Li4TeSeO6 in P1, 1 + 1 superlattice; SevenNet-0 (machine-learned potential); shear modulus (Hill average) 20.39 GPa; Young's modulus (Hill average) 52.11 GPa; highest zone-centre vibration of the computed cell 716.8 cm⁻¹; Poisson's ratio (Hill average) 0.278; longitudinal speed of sound in a polycrystal 4.312 km/s; transverse speed of sound in a polycrystal 2.391 km/s
IrCoSi2 in Pmc21; r2SCAN (remark: doubtful: it includes the strain energy of another functional's geometry); formation energy -0.58 eV/atom
WReP2 in Pmm2; revPBE; density of states within about 0.4 eV of the Fermi level 0.459 states/eV per atom
GeBiSbTe4, 2D slab; r2SCAN+rVV10; calculated smallest direct gap 0.701 eV
Cd2ZnHgS2Se2 in R3m, 1 + 1 superlattice; Stillinger-Weber (force field); volume 25.1 Å³/atom
Ge2Sb2S5, 2D slab, two layers, parallel, S over a deeper S; LDA; electron affinity 5.17 eV
GaSe, 2D slab, two layers, turned 180°, Se over Ga; r2SCAN+D3(BJ); electron affinity 3.73 eV
Al2Ga2SbAs3 in P3m1, 2 + 2 superlattice; GFN1-xTB (tight binding); volume 23.9 Å³/atom
FeBr2, sheet; LDA; density of states within about 0.2 eV of the Fermi level 1.085 states/eV per atom; spin polarisation near the Fermi level -100 %; largest spin moment on one atom 3.443 μB
Hf3CN in R-3; PBEsol; density of states within about 0.4 eV of the Fermi level 0.542 states/eV per atom
W2HfTiO8 in Pmma, 2 + 2 superlattice; PET-OMAD-S (machine-learned potential); volume 11.3 Å³/atom
SnSb2Te4, 2D slab; LDA; ionization potential 5.20 eV
ZrBr2Cl2 in P2, 2 + 2 superlattice; PET-OMAD-S+D3(BJ) (machine-learned potential); volume 27.9 Å³/atom
ZrTiMo2N4 in Pmm2, 2 + 2 superlattice; PET-MAD-S 1.6 (machine-learned potential); formation energy -1.10 eV/atom
ThNBr in P4/nmm; r2SCAN+SOC; formation energy -2.29 eV/atom
Ni2BC in Pmma, 1 + 1 superlattice; MACE-MPA-0 (machine-learned potential); bulk modulus 262 GPa
TaS2, sheet; MS2; density of states within about 0.2 eV of the Fermi level 0.742 states/eV per atom
HfNb2TiSi8 in Amm2; SevenNet-l3i5 (machine-learned potential); volume 15.2 Å³/atom
MoSSe, 2D slab, two layers, turned 180°, S over a hollow; vdW-DF-C09; calculated band gap 0.91 eV
L10 NiPd in P4/mmm, 1 + 1 superlattice; MACE-MPA-0 (machine-learned potential); volume 13.2 Å³/atom
CuPt-type Ga2SbAs; PBEsol; density of states within about 0.4 eV of the Fermi level 0.049 states/eV per atom
Ni4GeSi3 in Pm; PBEsol; lattice constant a 5.175 Å; lattice constant b 3.361 Å; lattice constant c 5.578 Å; density 6.704 g/cm³; mean distance to the nearest neighbour 2.278 Å; β of the conventional cell 90.07 °
SrCo2As2 in I4/mmm; LDA (remark: doubtful: it includes the strain energy of another functional's geometry); formation energy -0.65 eV/atom
HfSiO4 in Cmmm; SevenNet-l3i5 (machine-learned potential); volume 10.3 Å³/atom [experiment: HfSiO4 (I41/amd): volume = 10.73 Å³/atom (diffraction)]